DFT (PBEsol) run on arsenopyrite-type CoSb2, +3% biaxial strain in the (001) plane, other dimensions held finished: mean distance to the closest neighbouring atom = 2.536 Å, smallest first-neighbour distance of cobalt = 2.508 Å, maximum first-shell bond length around cobalt = 2.630 Å
CHGNet 0.3.0 (machine-learned potential) run on TiFeH2 (space group Cmmm), -2.4% biaxial strain in the (001) plane finished: E(ε) − E(0) = 6.177 meV atom⁻¹, ⟨σ_∥⟩ (tension positive) = -5.160 GPa
DFT (PBE) run on YSc2In2N5 (space group Immm) finished: unit cell dimension a = 3.301 Å, cell length b = 4.708 Å, lattice parameter c = 16.47 Å, ρ = 6.208 g/cc, mean distance to the closest neighbouring atom = 2.292 Å, smallest first-neighbour distance of nitrogen = 2.235 Å
GW (G0W0@PBE) run on wurtzite GaP (space group P63mc), +1.5% biaxial strain in the (0001) plane, other dimensions held finished: calculated E_g^dir = 1.883 eV; vs experimental value: GaP (P63mc): band gap = 2.19 eV (nanostructure, film, 10 K, photoluminescence excitation)
DFT (PBEsol) run on In2Ga2AlAs5 (space group C2) (remark: doubtful: the gap is so narrow that the bands may be inverted) finished: direction-averaged hole mass m_h (harmonic mean) = 0.059 m_e
GFN1-xTB (tight binding) run on Ti3SiO8 (space group Cmmm), +1.2% shear strain between [010] and [100] (remark: doubtful) finished: conduction-band effective mass = 3.09 m_e
DFT (PBEsol) run on Mg2Zn3O5 (space group Imm2) finished: formation energy from the elements = -1.97 eV per atom
DFT (PBEsol) run on LuYAl2O6 (space group Imm2) finished: incompressibility = 200 GPa
GFN1-xTB (tight binding) run on β-Sn (space group I4_1/amd), -1.6% uniaxial strain along [110] finished: wavenumber of the lowest-lying optical phonon at the Brillouin zone centre (negative if imaginary) = -54.65 cm-1
DFT (PBEsol) run on cubic GeTe (space group Fm-3m), +3% biaxial strain in the (001) plane (remark: doubtful) finished: E(ε) − E(0) = 21.89 meV atom⁻¹
r2SCAN+rVV10 run on Co7FeNi8 (space group Fmmm) finished: magnetic moment per atom = 1.38 Bohr magnetons per atom
DFT (PBEsol) run on CdSn2SSe2 (space group P3m1) finished: wavenumber of the lowest-lying optical phonon at the Brillouin zone centre (negative if imaginary) = 56.43 cm-1
DFT-LDA run on Cs2Zn3ZrF12 (space group R-3m), +3.6% biaxial strain in the (0001) plane finished: ⟨σ_∥⟩ (tension positive) = 3.682 GPa
DFT-LDA run on B2NAs (space group P3m1) finished: atomic volume = 9.4 Å³/atom
DFT (PBEsol) run on CaZn2CdO4 (space group Pm) finished: mean distance between the calcium site and the 4 closest atoms = 2.252 Å
DFT (PBEsol) run on NbW3S8, atomically thin sheet finished: electronic density of states near the Fermi level (within about 0.2 eV) = 0.306 states/eV per atom
rev-vdW-DF2 run on Cr2Fe2C (space group P4/mmm) (remark: doubtful: the average over energy may be far from the value at the Fermi level itself, and can even change the other way) finished: electronic density of states near the Fermi level (within about 0.2 eV) = 0.912 states/eV per atom
DFT (PBE) run on Na4RuPtSb4 (space group C2/m) finished: electronic density of states near the Fermi level (within about 0.2 eV) = 0.405 states/eV per atom, G_Hill = 13.59 GPa, Hill-averaged Young's modulus = 35.47 GPa, VRH Poisson's ratio = 0.305, polycrystalline longitudinal elastic wave velocity v_l = 2.942 km/s, aggregate shear-wave velocity V_S = 1.559 km/s
r2SCAN meta-GGA run on β-quartz GeO2 (space group P6_222) finished: structural energy difference relative to the Pccn form = 9.22 meV atom⁻¹
r2SCAN meta-GGA run on Sr3Si2As4 (space group C2/c) finished: atomic volume = 27.1 Å³/atom; vs experimental value: volume = 26.78 Å³/atom (diffraction)
DFT (PBE) run on C14 TaCr2, +1.2% biaxial strain in the (11-20) plane finished: strain component in the direction normal to (11-20) = -1.175 %
DFT (PBEsol) run on W3Mo3Co7 (space group R3m), +2% uniaxial strain along [0001] finished: electronic density of states near the Fermi level (within about 0.4 eV) = 1.165 states/eV per atom, electron spin polarization in an energy window around E_F = -4.93 %, maximum local spin moment = 0.900 μ_B, E(ε) − E(0) = 7.262 meV atom⁻¹, tension-positive uniaxial stress = 9.295 GPa
GFN1-xTB (tight binding) run on NiCu7 (space group C2/m) (remark: without LO-TO splitting) finished: ω_max(Γ) = 158 cm-1
DFT (PBE) run on Al2PAs (space group R3m) finished: formation energy from the elements = -0.55 eV per atom